First-principles data

1. Al5 Co1 Pt4 (space group P4/mmm): GGA-PBEsol atomic volume 13.8 Å³/atom
2. Nb1 Pb2 (space group Fddd): GGA-PBEsol atomic volume 23.6 Å³/atom
3. Ba2 Nb5 O9 (space group P4/mmm), biaxial ε_∥ = +1.5%, (100) plane: SevenNet-l3i5 (machine-learned potential) atomic volume 14.2 Å³/atom [experiment: unstrained Ba2 Nb5 O9 (P4/mmm): volume = 13.29 Å³/atom (diffraction)]
4. Au1 C2 Cu1 Hf4 (space group P6̄m2): GGA-PBEsol atomic volume 15.4 Å³/atom
5. GaAl6Sb4As3 (space group R3m), +1.5% biaxial strain in the (0001) plane: PET-OMAD-S (machine-learned potential) atomic volume 26.9 Å³/atom
6. Se2 Sn1 Sr1 (space group Pmc2₁): vdW-DF atomic volume 32.0 Å³/atom
7. SrRuO3 (space group I4/mcm), at 3 GPa: BEEF-vdW atomic volume 12.4 Å³/atom [experiment: SrRuO3 (Pnma) at ambient pressure: volume = 12.08 Å³/atom (diffraction)]
8. Co3 Mo1 W2 (space group Pmm2), biaxial ε_∥ = -2.4%, (010) plane: HSE atomic volume 12.6 Å³/atom
9. In6AlP3As4 (space group R3m), at 2 GPa: r²SCAN atomic volume 20.8 Å³/atom
10. Cl1 H1 Li2 (space group R3̄m), biaxial ε_∥ = +1%, (0001) plane: PET-OMat-S (machine-learned potential) atomic volume 13.4 Å³/atom
11. Hf2ZrTiSi4 (space group Pm), -3% uniaxial strain along [100]: r²SCAN atomic volume 16.3 Å³/atom
12. Au3 Mn1 (space group Pm3̄m): r²SCAN (remark: not the ground state) atomic volume 17.2 Å³/atom
13. As3 B4 P1 (space group P4̄3m): B1WC atomic volume 12.9 Å³/atom
14. N7 Nb2 Ti3 V2 (space group R3m), biaxial ε_∥ = +0.75%, (0001) plane: GGA-PBEsol atomic volume 9.5 Å³/atom
15. La4Ni6Au2SiGe7 (space group I-42m): GGA-PBEsol atomic volume 17.3 Å³/atom
16. Ca1 Cl6 Mn1 (space group R3̄): r²SCAN atomic volume 24.0 Å³/atom
17. Mo1 Nb1 W3 (space group Fmm2), uniaxial [010] strain of +3%: r²SCAN atomic volume 16.4 Å³/atom
18. Hf1 O6 V3 (space group R3̄), biaxial ε_∥ = -0.8%, (0001) plane: HSE atomic volume 11.6 Å³/atom
19. Ca1 O5 Sr4 (space group I4/m): PBEsol+D3 atomic volume 15.9 Å³/atom
20. Mn1 Pt1 Rh2 (space group P4/mmm), at 2.5 GPa: CHGNet 0.3.0 (machine-learned potential) atomic volume 14.2 Å³/atom
21. Mn1 Ni2 Rh1 Se8 (space group C2/m): rVV10 (remark: not the ground state) atomic volume 20.0 Å³/atom
22. Mo2 Ni1 Rh1 (space group Pmmn): MACE-MPA-0 (machine-learned potential) atomic volume 14.1 Å³/atom
23. SrCu (space group Pm-3m): vdW-DF-cx atomic volume 24.8 Å³/atom
24. α-zinc pyrovanadate (space group C2/c), at 4.5 GPa: r²SCAN atomic volume 11.7 Å³/atom [experiment: Zn2V2O7 (C2/m) at ambient pressure: volume = 12.71 Å³/atom (diffraction)]